Task: estimate the PBE+D4 result for hexagonal gallium telluride (P6<sub>3</sub>/mmc, hexagonal).
Answer: density of states within about 0.2 eV of the Fermi level 0.018 states/eV per atom

Q: What does AM05 give for hexagonal ZrRuSi (P-62m, hexagonal) (ε<sub>biax</sub> = +3% in the (11-20) plane)?
A: The density of states within about 0.2 eV of the Fermi level is 0.461 states/eV per atom.

Task: estimate the DFT-PBEsol result for trigonal In<sub>2</sub>BSb<sub>3</sub> (P-3m1, trigonal).
Answer: density of states within about 0.2 eV of the Fermi level 0.441 states/eV per atom

Task: estimate the AM05 result for hexagonal Co<sub>5</sub>Cu<sub>3</sub> (P-6m2, hexagonal) (+2.4% (0001) biaxial strain, out-of-plane dimension fixed).
Answer: density of states within about 0.2 eV of the Fermi level 0.872 states/eV per atom, spin polarisation near the Fermi level -61.75 % and largest spin moment on one atom 1.717 μB

Task: estimate the DFT-r2SCAN result for tetragonal Cr<sub>2</sub>Ga (I4/mmm, tetragonal) (fixed Cr<sub>2</sub>Al cell).
Answer: density of states within about 0.2 eV of the Fermi level 0.754 states/eV per atom and mean Fermi velocity 3.129 10⁵ m/s

Q: What does DFT (LDA) give for trigonal InBP<sub>2</sub> (P-3m1, trigonal) (fixed ScBP<sub>2</sub> cell)?
A: The density of states within about 0.2 eV of the Fermi level is 0.352 states/eV per atom.

Q: What does MS2 give for cubic Ti<sub>3</sub>CrN (Pm-3m, cubic) (at a pressure of 1.5 GPa)?
A: The density of states within about 0.2 eV of the Fermi level is 0.950 states/eV per atom, the spin polarisation near the Fermi level is 19.36 % and the largest spin moment on one atom is 1.925 μB.

Task: estimate the DFT-PBEsol result for Nb2Mo3 (C2/m) (-1% uniaxial strain along [100]).
Answer: density of states within about 0.2 eV of the Fermi level 0.535 states/eV per atom, energy relative to the unstrained cell 1.062 meV/atom and uniaxial stress, positive in tension -2.301 GPa

Task: estimate the DFT-r2SCAN result for tetragonal titanium aluminide (I4<sub>1</sub>/amd, tetragonal).
Answer: density of states within about 0.2 eV of the Fermi level 0.486 states/eV per atom and mean Fermi velocity 3.348 10⁵ m/s

As measured, unstrained NbN (Fm-3m) has a shear modulus of 165 GPa (Voigt average of elastic constants measured by neutron scattering), a C11 of 608 GPa (295 K, neutron scattering) and a C12 of 134 GPa (295 K, neutron scattering). As measured, unstrained NbN (cubic, Fm-3m) has a Young's modulus of 360 GPa (298 K).
Task: estimate the PBE+SOC result for cubic niobium nitride (fixed HfN cell).
Answer: density of states within about 0.2 eV of the Fermi level 0.570 states/eV per atom, mean Fermi velocity 7.350 10⁵ m/s, shear modulus (Hill average) 91.79 GPa, Young's modulus (Hill average) 240.2 GPa, elastic constant C11 413.7 GPa and elastic constant C12 106.8 GPa

Task: estimate the DFT-PBEsol result for In2AsSb (C222) (-1% uniaxial strain along [100]).
Answer: density of states within about 0.2 eV of the Fermi level 0.398 states/eV per atom, energy relative to the unstrained cell 0.520 meV/atom and uniaxial stress, positive in tension -0.665 GPa

Q: What does DFT (LDA) give for hexagonal HfZr (P-6m2, hexagonal) (+3% (0001) biaxial strain, out-of-plane dimension fixed)?
A: The density of states within about 0.2 eV of the Fermi level is 0.941 states/eV per atom.

In experiments on unstrained FeB (Pnma), the ordered moment is 1.1 μB (for Fe, 4 K, magnetisation).
Q: What does DFT-PBEsol give for FeB (Pnma) (-1% uniaxial strain along [001])?
A: The density of states within about 0.2 eV of the Fermi level is 0.783 states/eV per atom, the spin polarisation near the Fermi level is -77.90 %, the largest spin moment on one atom is 1.157 μB, the energy relative to the unstrained cell is 0.998 meV/atom and the uniaxial stress, positive in tension is -4.362 GPa.

Measurements on Pd (Fm-3m) find a shear modulus of 43 GPa (polycrystal, 298 K, coarse-grained, ultrasonic), a Young's modulus of 123 GPa (polycrystal, 293 K), a C11 of 234.1 GPa (0 K, low-temperature limit) and a C12 of 176 GPa (fcc, 298 K).
Task: estimate the DFT-PBE result for Pd (Fm-3m).
Answer: density of states within about 0.2 eV of the Fermi level 2.216 states/eV per atom, mean Fermi velocity 2.745 10⁵ m/s, shear modulus (Hill average) 46.51 GPa, Young's modulus (Hill average) 128.0 GPa, elastic constant C11 201.6 GPa and elastic constant C12 156.4 GPa

Task: estimate the SCAN result for monoclinic AgCu<sub>2</sub>Sn (Pm, monoclinic).
Answer: density of states within about 0.2 eV of the Fermi level 0.234 states/eV per atom

Task: estimate the DFT-r2SCAN result for MoCoSi4 (R-3m) (at 1.5 GPa).
Answer: density of states within about 0.2 eV of the Fermi level 0.345 states/eV per atom